compound & space group & system & lab value & functional & remark & result \\
\hline
SrAg2PbS4 & I-42m & +1.5% uniaxial strain along [100] & - & DFT (PBEsol) & - & softest optical mode frequency at q = 0 (negative if unstable) 53.79 cm-1 \\
CAl$_4$Cl$_6$O & R3m, No. 160 & - & - & r2SCAN+D3(BJ) & - & average volume per atom 26.2 Å³ per atom \\
PdKCsC$_2$ & P3m1, No. 156 & - & - & mBJ & - & calculated band gap 2.21 eV \\
In4N2PAs & I-4 & - & - & HSE06 hybrid DFT & - & average volume per atom 20.4 Å³ per atom \\
Bi$_2$In$_2$AuAg & F222, No. 22 & - & - & MS0 & - & average volume per atom 24.0 Å³ per atom \\
Mg3NiO4 & Pm-3m & +3% uniaxial strain along [110], other dimensions held & - & HSE06 hybrid DFT & - & total magnetic moment per atom 0.00 μB/atom \\
AuAgPt$_2$Zr$_8$ & I4/mmm, No. 139 & under biaxial strain of -0.8% in the (100) plane & - & r2SCAN+SOC & - & mean density of states in a window of roughly ±0.4 eV centred on E$_F$ 0.594 states/eV per atom \\
Hf$_4$N$_3$O & Cmmm, No. 65 & - & - & DFT (PBEsol) & - & softest optical mode frequency at q = 0 (negative if unstable) 119.0 cm-1; electron-phonon coupling parameter 0.862; electronic MFP λ$_e$ (T = 300 K) 4.068 nm \\
1T-HfSe$_2$ & P$\bar{3}$m1, No. 164 & shear strain of +5.4% between the [1$\bar{1}$00] and [11$\bar{2}$0] directions & unstrained HfSe2 (P-3m1): band gap = 1.1 eV & DFT-LDA & doubtful: the gap is so narrow that the bands may be crossed or inverted & calculated band gap 0.10 eV \\
CaGeC & P4/nmm, No. 129 & - & - & HSE06 hybrid DFT & - & calculated band gap 0.00 eV \\
CaAu2 & Imma & - & - & r2SCAN+D3(BJ) & - & mean density of states in a window of roughly ±0.2 eV centred on E$_F$ 0.294 states/eV per atom \\
InCuNiHf & F$\bar{4}$3m, No. 216 & under biaxial strain of -2% in the (001) plane & - & optB86b-vdW & - & mean density of states in a window of roughly ±0.2 eV centred on E$_F$ 0.426 states/eV per atom; average Fermi velocity 4.268 10⁵ m/s; total energy per atom referenced to zero strain 4.978 meV per atom; mean in-plane stress σ$_∥$ (positive = tensile) -2.766 GPa \\
LuZnNO & Pmma, No. 51 & - & - & r2SCAN+D4 & - & softest optical mode frequency at q = 0 (negative if unstable) -81.90 cm-1; ⟨ε$_∞$⟩ 5.331; n$_∞$ (orientational average) 2.309 \\
CoAuTa & P6$_3$/mmc, No. 194 & - & - & MACE-MPA-0 (machine-learned potential) & - & elastic stiffness constant C$_{44}$ 59.83 GPa; Poisson's ratio (Voigt–Reuss–Hill average) 0.373; isotropic aggregate V$_P$ 4.433 km/s; polycrystalline transverse sound velocity 1.995 km/s; Debye temperature derived from elastic moduli 270.7 K \\
MoNi3Al2 & P4/mmm & - & - & PET-OMat-S (machine-learned potential) & - & ΔH$_f$ -0.42 eV per atom \\
AgIn2Au & I4mm & - & - & r2SCAN meta-GGA & - & mean density of states in a window of roughly ±0.2 eV centred on E$_F$ 0.311 states/eV per atom; average Fermi velocity 10.35 10⁵ m/s; unscreened plasma energy averaged over polarisation directions 7.419 eV; Drude plasma frequency for light polarized in the basal plane 7.558 eV; ħω_p,c 7.132 eV; direction-averaged ρλ 11.13 10⁻¹⁶ Ω m² \\
AuCuCs$_2$Br$_6$ & I4/mmm, No. 139 & - & - & DFT (PBEsol) & - & elastic stiffness constant C$_{13}$ 5.65 GPa; elastic stiffness constant C$_{33}$ 29.78 GPa; elastic stiffness constant C$_{44}$ 6.21 GPa; Poisson's ratio (Voigt–Reuss–Hill average) 0.274; isotropic aggregate V$_P$ 2.256 km/s; polycrystalline transverse sound velocity 1.259 km/s \\
IrSc$_2$ & I4/mmm, No. 139 & - & - & r2SCAN+D3(BJ)+SOC & - & ΔH$_f$ -0.74 eV per atom \\
Zn$_2$IrSr & R3m, No. 160 & under biaxial strain of -1.5% in the (0001) plane & - & HSE06 hybrid DFT & - & mean density of states in a window of roughly ±0.2 eV centred on E$_F$ 0.318 states/eV per atom; average Fermi velocity 5.423 10⁵ m/s; total energy per atom referenced to zero strain 6.925 meV per atom; mean in-plane stress σ$_∥$ (positive = tensile) -3.300 GPa \\
ordered Mg$_{0.25}$Cd$_{0.5}$Zn$_{0.25}$O & Amm2, No. 38 & - & - & DFT (PBEsol) & - & bulk modulus 117 GPa \\
ordered In$_{0.5}$Ga$_{0.5}$S & Pmn2$_1$, No. 31 & uniaxially strained by -1.6% along [010] & - & PET-OMat-S (machine-learned potential) & doubtful: it relaxed to a cell whose proportions differ from the given one's by over 8% & total energy per atom referenced to zero strain 0.882 meV per atom; uniaxial stress (tension positive) -0.679 GPa \\
ordered CaAuAs$_{0.25}$P$_{0.75}$ & Imm2, No. 44 & - & - & DFT (PBEsol) & - & average volume per atom 20.6 Å³ per atom \\
Cd2HgZnSe4 & Amm2 & - & - & Stillinger-Weber (force field) & - & bulk modulus 57 GPa \\
ZrRhPdAu & Pmmm & - & - & BEEF-vdW & - & mean density of states in a window of roughly ±0.2 eV centred on E$_F$ 0.304 states/eV per atom; average Fermi velocity 2.791 10⁵ m/s \\